Simulation summary

## Zr₃TiCo₄Sb₄ (space group P4̄3m)
DFT (PBEsol) results
volume: 17.8 Å³/atom

## TaAsP (space group C2/m)
MACE-MPA-0+D3(BJ) (machine-learned potential) results
volume: 16.6 Å³/atom

## HfNiSi₄ (space group R3̄m)
DFT (PBEsol) results
volume: 15.3 Å³/atom

## LuSc₃S₄ (space group Pm3̄m)
DFT (PBE) results
volume: 18.3 Å³/atom

## SiSe₂ (space group I4̄2d)
DFT (LDA) results
volume: 24.2 Å³/atom
expt.: SiSe2 (Ibam): volume = 28.28 Å³/atom (diffraction)

## MgCd₂ZnTe₄ (space group I4̄)
MACE-MPA-0 (machine-learned potential) results
volume: 34.4 Å³/atom

## Ge₂SnN₄ (space group P2₁/m)
DFT (PBEsol) results
volume: 14.0 Å³/atom

## monoclinic ZrO2 (space group P21/c)
rigid-ion Morse (force field) results
volume: 11.8 Å³/atom
expt.: volume = 11.74 Å³/atom (diffraction)